With HSE06@PBE, we obtain for Zn3HgS2Se2 (space group Pmm2) a calculated band gap of 1.50 eV.

Calculations on cubic BaNbPt₄ (space group F4̄3m) with PBEsol yield a calculated band gap of 0.00 eV.

Calculations on monoclinic CdHg₂Te₃ (space group C2) (ε_[100] = +1.5%, uniaxial) with LDA yield a calculated smallest direct gap of 0.632 eV.

In experiments on CaMnBi2 (P4/nmm), the volume is 28.05 Å³/atom (diffraction). With PET-OMat-S (machine-learned potential), we obtain for CaMnBi2 (space group P4/nmm) an average volume per atom of 27.9 Å3/atom.

Calculations on Sn2S2SeTe (space group P3m1) with rVV10 yield a heat of formation of -0.16 eV atom⁻¹.

With rSCAN, we obtain for tetragonal PbAlS₂F (space group P4/mmm) ([001], [100] shear strain component = +4.5%) a total energy per atom referenced to zero strain of 6.214 meV per atom and a tangential stress of 2.534 GPa.

Calculations on trigonal Sn₃Pb₃Si₂ (space group P3m1) (uniaxial ε_[11̄00] = +2%, ε_⊥ = 0) with MACE-MPA-0 (machine-learned potential) yield a total energy per atom referenced to zero strain of 2.428 meV per atom and a σ (uniaxial, tension positive) of 1.136 GPa.

With PBE, we obtain for ScYAl2N4 (space group P4/mmm) an electron effective mass of 0.30 m_0.

Calculations on orthorhombic Ba₄Bi₂PN (space group Amm2) with PET-MAD-S 1.6 (machine-learned potential) (remark: without LO-TO splitting) yield a maximum zone-center phonon frequency (no LO-TO splitting) of 282 cm⁻¹.

Calculations on CdSn3O4 (space group P4mm) with HSE06@PBE yield a calculated smallest direct gap of 1.806 eV.

Calculations on rhombohedral InGaS₃ (space group R32) with LDA yield an average volume per atom of 19.6 Å3/atom.

Calculations on cubic Li₃MoBr₆ (space group Fm3̄m) (at 15 gigapascals) with WC yield a calculated band gap of 0.00 eV.

With MACE-MPA-0 (machine-learned potential), we obtain for orthorhombic HfIr₃Rh₃As₄ (space group Amm2) (ε_biax = +1% in the (100) plane) a total energy per atom referenced to zero strain of 1.571 meV per atom and an average of the two in-plane principal stresses (tension taken as positive) of 1.528 GPa.

In the lab, Ta5N6 (P63/mcm) shows a volume of 10.92 Å³/atom (diffraction). Calculations on hexagonal Ta₅N₆ (space group P6₃/mcm) with PBE yield an average volume per atom of 11.2 Å3/atom.

Calculations on orthorhombic SnSiO₄ (space group Cmmm) (ε_biax = +0.75% in the (001) plane) with HSE06 yield a calculated smallest direct gap of 3.553 eV.

Calculations on orthorhombic In₂Ga₂Sb₃As (space group Pmm2) with revPBE+D3(BJ) (remark: doubtful: it includes the strain energy of another functional's geometry) yield a heat of formation of -0.06 eV atom⁻¹.

With PET-OMat-S (machine-learned potential), we obtain for orthorhombic CoAg₃ (space group Cmmm) a heat of formation of 0.28 eV atom⁻¹.

With LDA, we obtain for PtCrO2 (space group C2/m) (+2.4% uniaxial strain along [001]) a magnetization M of 0.00 μB per atom.

With LDA, we obtain for tetragonal TiBiAl₂O₆ (space group P4/mmm) a heat of formation of -2.54 eV atom⁻¹.

With r²SCAN, we obtain for trigonal Al₂NP (space group P3m1) a cell parameter a of 3.463 Å, a unit-cell parameter c of 5.754 Å, a ρ_calc of 2.749 g/cc and a mean nearest-neighbor separation of 2.022 Å.

Calculations on rhombohedral CdCoO₂ (space group R3m) with r²SCAN (remark: not the ground state; doubtful) yield a DOS near E_F (about ±0.2 eV) of 0.134 states/eV per atom and a spin polarisation in the vicinity of the Fermi level of -83.84 %.

Calculations on orthorhombic BaCaZr₂O₆ (space group Cmcm) with r²SCAN yield an average volume per atom of 14.0 Å3/atom.

With PBE, we obtain for cubic NiGe (nickel monogermanide) (space group Pm3̄m) a ρ_calc of 8.290 g/cc, a mean nearest-neighbor separation of 2.576 Å, a cell parameter a of 2.974 Å and a ⟨d⟩ from the Ge site to its 8 NNs of 2.576 Å.

With PBEsol, we obtain for tetragonal Sr₂TiVO₆ (space group P4/mmm) a magnetization M of 0.06 μB per atom.